Simulation summary

1. Ni2PdS4 (Cmmm, No. 65), at a pressure of 6 GPa: optB88-vdW average volume per atom 15.0 Å3/atom
2. Ba2MgB2O6 (R-3m, No. 166): r2SCAN+D4 average volume per atom 12.3 Å3/atom; vs observed: volume = 12.38 Å³/atom (diffraction)
3. Ca3ZnV2O8 (R-3m, No. 166): r²SCAN average volume per atom 12.5 Å3/atom
4. Sc3Ir2Cu (P4/mmm, No. 123): LDA average volume per atom 16.0 Å3/atom